LDA gives Sc3AlIn2N6 [C2/m] a formation energy from the elements of -1.35 eV atom⁻¹.

PBEsol predicts that ordered LaMg1.5Cd2.5 [Amm2] has a formation energy from the elements of -0.18 eV atom⁻¹.

PET-MAD-S 1.6 (machine-learned potential) gives InGa2Al2As5 [Cm] a formation energy from the elements of -0.49 eV atom⁻¹.

PBE gives ordered NiGe0.5Si0.5 [P21] (remark: doubtful: it includes the strain energy of another functional's geometry) a formation energy from the elements of -0.26 eV atom⁻¹.

PBEsol gives Mn2V2O7 [C2/m] a formation energy from the elements of -2.09 eV atom⁻¹.

r2SCAN gives chalcopyrite CuGaSe2 [I-42d] (remark: doubtful: it includes the strain energy of another functional's geometry) a formation energy from the elements of -0.57 eV atom⁻¹. In experiments on it, the formation enthalpy is -316.6 kJ/mol.

PBEsol predicts that YCu [Pm-3m] has a formation energy from the elements of -0.22 eV atom⁻¹. In the lab, it shows a formation enthalpy of -39 kJ/mol, or -0.2 eV/atom.

r2SCAN predicts that W3ZrGeSi4 [Cm] has a formation energy from the elements of -0.06 eV atom⁻¹.

LDA gives MgSc3 [Imm2] (remark: doubtful: it includes the strain energy of another functional's geometry) a formation energy from the elements of 0.03 eV atom⁻¹.

LDA gives Ba2TiSnO6 [P4mm] a formation energy from the elements of -3.04 eV atom⁻¹.

MS2 predicts that HfZrN2 [C2/m] (remark: doubtful: it includes the strain energy of another functional's geometry) has a formation energy from the elements of -1.86 eV atom⁻¹.

MACE-MPA-0+D3(BJ) (machine-learned potential) predicts that α-NaS [P-62m] has a formation energy from the elements of -0.97 eV atom⁻¹. Experiment gives NaS (P-62m) a formation enthalpy of -94.9 kcal/mol for Na2S2 (298 K).

PBEsol gives ZrNi4As2 [P42/mnm] a formation energy from the elements of -0.62 eV atom⁻¹.

PBE predicts that MgZn4S4Se [R3m] has a formation energy from the elements of -0.87 eV atom⁻¹.

MACE-MPA-0 (machine-learned potential) gives RuCoAl2 [P4/mmm] a formation energy from the elements of -0.63 eV atom⁻¹.

PBE+SOC predicts that WC-type NbN [P-6m2] (remark: doubtful: it includes the strain energy of another functional's geometry) has a formation energy from the elements of -1.35 eV atom⁻¹. In experiments on NbN (hexagonal), the formation enthalpy is -56.8 kcal/mol.